First-principles data

DFT-PBEsol predicts that SrAl<sub>2</sub>Ge<sub>2</sub> (P-3m1) (remark: doubtful) has a phonon-limited resistivity at 300 K of 69 μΩ cm.
DFT-PBEsol gives CoAgAl<sub>2</sub> (Fm-3m) a phonon-limited resistivity at 300 K of 14 μΩ cm.
DFT-PBEsol gives Nb<sub>3</sub>Al<sub>5</sub> (P4/mmm) a phonon-limited resistivity at 300 K of 47 μΩ cm.
DFT-PBEsol gives CuNiAl<sub>3</sub> (P3m1) a phonon-limited resistivity at 300 K of 5 μΩ cm.
DFT (r2SCAN) predicts that B2 RhAl (Pm-3m) has a phonon-limited resistivity at 300 K of 4 μΩ cm.
DFT-PBEsol gives Zr<sub>4</sub>Al<sub>2</sub>CN (P-3m1) (keeping the Ti<sub>4</sub>Al<sub>2</sub>CN lattice) a phonon-limited resistivity at 300 K of 28 μΩ cm.
DFT-PBEsol predicts that AuAg<sub>2</sub>Sn (P-3m1) has a phonon-limited resistivity at 300 K of 8 μΩ cm.
DFT (r2SCAN) predicts that TaHfC<sub>2</sub> (P-3m1) has a phonon-limited resistivity at 300 K of 35 μΩ cm.
DFT-PBEsol gives Hf<sub>2</sub>TaC<sub>2</sub>N (P3m1) a phonon-limited resistivity at 300 K of 29 μΩ cm.
DFT (r2SCAN) gives ZrCu (P4/nmm) a phonon-limited resistivity at 300 K of 19 μΩ cm. As measured, ZrCu (amorphous) has a resistivity of 178 μΩ cm (metallic glass).
DFT-PBEsol gives LuB<sub>2</sub> (P6/mmm) (keeping the MgB<sub>2</sub> lattice) a phonon-limited resistivity at 300 K of 7 μΩ cm.
DFT (r2SCAN) predicts that HfNbC<sub>2</sub> (P4/mmm) has a phonon-limited resistivity at 300 K of 23 μΩ cm.
DFT (r2SCAN) gives AuIn2 (Fm-3m) (+1% biaxial strain in the (111) plane) a phonon-limited resistivity at 300 K of 8 μΩ cm. Experimentally, unstrained AuIn2 (Fm-3m) has a resistivity of 8 μΩ cm (295 K, quoted from Jan et al.).
DFT (r2SCAN) gives rock salt ZrC (Fm-3m) a phonon-limited resistivity at 300 K of 18 μΩ cm. In the lab, it shows a resistivity of 42 μΩ cm (298 K).
DFT-PBEsol gives HfTaVC<sub>2</sub> (R3m) a phonon-limited resistivity at 300 K of 51 μΩ cm.
DFT-PBEsol gives NbW<sub>2</sub> (P-3m1) a phonon-limited resistivity at 300 K of 4 μΩ cm.